FePd₆Ru (P4/mmm) | DFT-PBEsol (remark: doubtful) | volume per atom: 14 Å3/atom
Y₂AlCo₃ (R3̄m) | DFT-PBEsol | formation enthalpy: -0.3 eV/atom
ordered Mn₈Sn₀.₅Ge₀.₅ (C2/m), +3.6% [010] uniaxial strain, lateral dimensions fixed | DFT-HSE06 | calculated band gap: 0.0 eV
PdNi₃B₂ (Fmm2) | DFT (LDA) (remark: doubtful: it includes the strain energy of another functional's geometry) | formation enthalpy: -0.3 eV/atom
stannite-type copper zinc germanium selenide | DFT-HSE06 | volume per atom: 22 Å3/atom [experiment: volume 21.73 Å³/atom (diffraction)]
Mn₆O (P3̄1m) | DFT (LDA) | near-Fermi-level density of states (DOS, window half-width ≈ 0.2 eV): 1.135 states/eV per atom
Rb₂RuF₆ (P3̄m1) | DFT-PBEsol | elastic modulus C13: 14.90 GPa | elastic modulus C33: 34.49 GPa | elastic modulus C44: 8.80 GPa | largest atomic spin magnetic moment: 1.256 Bohr magnetons | Poisson's ratio (Voigt–Reuss–Hill average): 0.313 | longitudinal acoustic velocity (polycrystalline average): 2.997 km/s
zirconium trisulfide (P2₁/m), -2.25% [001] uniaxial strain, lateral dimensions fixed | HSE06+D3 | calculated band gap: 2.0 eV [experiment: unstrained ZrS3 (ZrSe3 type, P21/m): optical gap 2.08 eV (single crystal, indirect exciton gap, E perpendicular to b, optical absorption)]
Cd₃Hg₃TeS₃Se₂ (Cm) | DFT-PBEsol | volume per atom: 28 Å3/atom
ordered LaSe₀.₈S₀.₂ (I4/mmm) | DFT-PBEsol | calculated band gap: 0.0 eV
CoCr₂Se₄ (C2/m), +1.5% (001) biaxial strain | PBEsol+DMFT | calculated band gap: 0.0 eV
InAlCl6 (C2) | HSE06+D3 | calculated band gap: 5.3 eV
GdCoGe₃ (Pmn2₁) | PET-OMat-S (machine-learned potential) | VRH shear modulus G: 49.20 GPa | VRH-averaged elastic modulus E: 124.8 GPa | E − E(I4mm): 52.35 meV per atom | Poisson's ratio (Voigt–Reuss–Hill average): 0.269 | longitudinal acoustic velocity (polycrystalline average): 4.474 km/s | aggregate shear-wave velocity V_S: 2.516 km/s
CrMnPt₆ (P4/mmm) | DFT (LDA) | calculated band gap: 0.0 eV
ZrTiVN₃ (P3̄m1), P3̄m1 chemical order, 33% hetero-pairs | DFT-PBEsol | near-Fermi-level density of states (DOS, window half-width ≈ 0.4 eV): 0.529 states/eV per atom | configurational energy (P3m1 ordering taken as zero): -2.986 meV per atom
TaW₂B₄ (Immm) | rSCAN | volume per atom: 10 Å3/atom
NaAcPb₂S₄ (Cccm) | DFT-r2SCAN | volume per atom: 27 Å3/atom
C16H4Cl4N4 (P-1), at 4 GPa | rVV10 (remark: doubtful) | hole conductivity effective mass (directional harmonic mean): 1.738 m_e
WCr₂PtC (P4/mmm) | HSE03 | largest atomic spin magnetic moment: 2.621 Bohr magnetons
stibivanite (Sb2VO5) (C2/c), spins alternating (001) planes | LAK | largest atomic spin magnetic moment: 1.014 Bohr magnetons
BaSbSe₂F (P2₁/c) | rVV10 | lowest optical-branch frequency at the BZ center (negative for an imaginary mode): 23.34 cm-1
Pt₄Cd₂InGa (P4/mmm) | DFT-r2SCAN | mass density: 14.82 g cm⁻³ | average nearest-neighbour interatomic distance: 2.774 Å | cell length a: 2.974 Å | c: 30.15 Å | mean distance d_avg of the 12 nearest atoms from the Cd site: 2.944 Å
AgCd₂InS₄ (I4̄2m) | revM06 | calculated band gap: 3.2 eV
CsSrH₃ (Pm3̄m), -1% axial strain in the [001] direction | HSE06@PBE | calculated band gap: 3.8 eV